Computed values

## CoPdAg2In (space group P3m1), +2.4% biaxial strain in the (0001) plane, other dimensions held
r²SCAN results
remark: without LO-TO splitting
highest phonon wavenumber at q = 0 (without LO–TO splitting): 187 cm⁻¹

## Cu$_{3}$Sn (space group I4/mmm)
HSE12 results
remark: without LO-TO splitting
highest phonon wavenumber at q = 0 (without LO–TO splitting): 195 cm⁻¹

## NbNiSn (space group F$\bar{4}$3m)
GGA-PBEsol results
remark: without LO-TO splitting
highest phonon wavenumber at q = 0 (without LO–TO splitting): 224 cm⁻¹

## coesite (silicon dioxide) (space group C2/c)
GGA-PBEsol results
remark: without LO-TO splitting
highest phonon wavenumber at q = 0 (without LO–TO splitting): 1195 cm⁻¹
measured: SiO2 (P42/mnm): highest zone-centre phonon = 966.2 cm⁻¹ (Raman)

## ZnSiF6 (space group R-3)
r²SCAN results
remark: without LO-TO splitting
highest phonon wavenumber at q = 0 (without LO–TO splitting): 708 cm⁻¹

## dinickel germanide (space group P6$_{3}$/mmc), +2% biaxial strain in the (0001) plane
PET-OMat-S (machine-learned potential) results
remark: without LO-TO splitting
highest phonon wavenumber at q = 0 (without LO–TO splitting): 261 cm⁻¹

## Ta3In (space group Pm-3n)
MACE-MPA-0 (machine-learned potential) results
remark: without LO-TO splitting
highest phonon wavenumber at q = 0 (without LO–TO splitting): 68 cm⁻¹

## RuAl2 (space group I4/mmm), -1.5% uniaxial strain along [110]
GGA-PBEsol results
remark: without LO-TO splitting
highest phonon wavenumber at q = 0 (without LO–TO splitting): 450 cm⁻¹

## Ba$_{2}$AuBi (space group Fm$\bar{3}$m)
GAM results
remark: without LO-TO splitting
highest phonon wavenumber at q = 0 (without LO–TO splitting): 80 cm⁻¹

## Cd$_{2}$Hg$_{3}$Zn$_{3}$S$_{8}$ (space group P3m1)
PET-MAD-S 1.6 (machine-learned potential) results
remark: without LO-TO splitting
highest phonon wavenumber at q = 0 (without LO–TO splitting): 337 cm⁻¹

## NaInSe$_{2}$ (space group P$\bar{3}$m1)
GGA-PBEsol results
remark: without LO-TO splitting
highest phonon wavenumber at q = 0 (without LO–TO splitting): 211 cm⁻¹

## MgYAu2Cd2 (space group P-3m1)
GGA-PBEsol results
remark: without LO-TO splitting
highest phonon wavenumber at q = 0 (without LO–TO splitting): 238 cm⁻¹